Computed values

| Formula | Space group | System | observed | Method | Remark | Result |
|---|---|---|---|---|---|---|
| cotunnite-type SnCl₂ | - | - | formation enthalpy -325.1 kJ/mol (298 K) | PET-OMat (a learned potential that was trained on PBE), at its own relaxed structure and not DFT's | - | enthalpy of formation -1.00 eV per atom |
| NaV2O5 | Pmmn | - | - | RPBE | - | site-resolved spin magnetic moment of V 0.33 μ_B |
| AgIO₃ | #29 | at the r2SCAN+rVV10 geometry | band gap 3.4 eV (approximate value) | DD-r2SCANH with spin-orbit coupling | - | computed band-gap energy 4.55 eV |
| zinc-blende GaSb | F-43m | - | highest zone-centre phonon 226 cm⁻¹ (by Raman scattering, on a bulk sample) | DFT-PBE | without LO-TO splitting | highest Γ-point phonon frequency 210 1/cm |
| paratellurite (TeO₂) | - | - | volume 14.66 Å³/atom (diffraction) | DFT-PBEsol | - | volume 14.5 Å3/atom |
| LiLuF₄ | #88 | - | bulk modulus 85 GPa (tetragonal I4_1/a, Birch-Murnaghan fit to experimental P-V data) | r2SCANh | - | K_0 95 GPa |
| orthorhombic PtGe | - | - | volume 16.14 Å³/atom (diffraction) | DFT-PBE | - | volume 16.9 Å3/atom |
| MgBr2 | P-3m1 | - | formation enthalpy -524.3 kJ/mol (hexagonal, 298 K) | r2SCAN+rVV10 | - | enthalpy of formation -1.71 eV per atom |